Simulation summary

1. SiSe2 (space group Ibam, #72), at a pressure of 8 GPa: rVV10 cell volume per atom 22.2 Å^3/atom; vs measured: SiSe2 (Ibam) at ambient pressure: volume 28.28 Å³/atom (diffraction)